Simulation summary

- In$_{2}$GaAlN$_{4}$ [Cm, no. 8]: PBE volume per atom 13.6 A^3/atom
- Ti4Ru5Ni [P4/mmm]: PET-OMat-S (machine-learned potential) volume per atom 14.2 A^3/atom
- ScInSi$_{2}$O$_{7}$ [C2, no. 5]: SevenNet-l3i5 (machine-learned potential) volume per atom 12.1 A^3/atom
- Hg$_{4}$ZnSe$_{5}$ [R3m, no. 160]: PBE volume per atom 29.5 A^3/atom
- BiSbSTe2 [R3m]: PET-OMat-S+D3(BJ) (machine-learned potential) volume per atom 29.9 A^3/atom
- wurtzite InP [P63mc]: PBEsol volume per atom 25.3 A^3/atom; vs measured: InP (F-43m): volume = 25.41 Å³/atom (diffraction)
- WC-type vanadium mononitride: r2SCAN+rVV10 volume per atom 8.5 A^3/atom; vs measured: VN (Fm-3m): volume = 8.79 Å³/atom (diffraction)
- SbTiNbO6 [P-1]: r2SCAN volume per atom 12.3 A^3/atom
- CaIn [Pm$\bar{3}$m, no. 221], uniaxial strain ε = -2% along [111]: PW91 volume per atom 28.8 A^3/atom
- Ru$_{2}$FeNiSi$_{8}$ [R3m, no. 160]: SevenNet-l3i5 (machine-learned potential) volume per atom 13.9 A^3/atom
- Pb$_{3}$SnTi$_{2}$O$_{9}$ [Pmm2, no. 25]: LDA volume per atom 12.5 A^3/atom
- Pb$_{4}$ZnSe$_{5}$ [I4/mmm, no. 139]: PBEsol volume per atom 26.9 A^3/atom
- silicon carbide (SiC) [P6$_{3}$/mmc, no. 194]: WC volume per atom 8.5 A^3/atom; vs measured: SiC (R3m): volume = 10.36 Å³/atom (diffraction)
- monoclinic gallia, +1% (100) biaxial strain: PET-OMAD-S (machine-learned potential) volume per atom 10.7 A^3/atom; vs measured: unstrained Ga2O3 (C2/m): volume = 10.44 Å³/atom (273 K, diffraction)
- La$_{3}$FeAl$_{2}$O$_{9}$ [P4/mmm, no. 123], -2% (001) biaxial strain: PBEsol volume per atom 10.5 A^3/atom
- rock-salt CdTe [Fm-3m]: PBEsol volume per atom 27.1 A^3/atom; vs measured: CdTe (F-43m): volume = 34.01 Å³/atom (diffraction)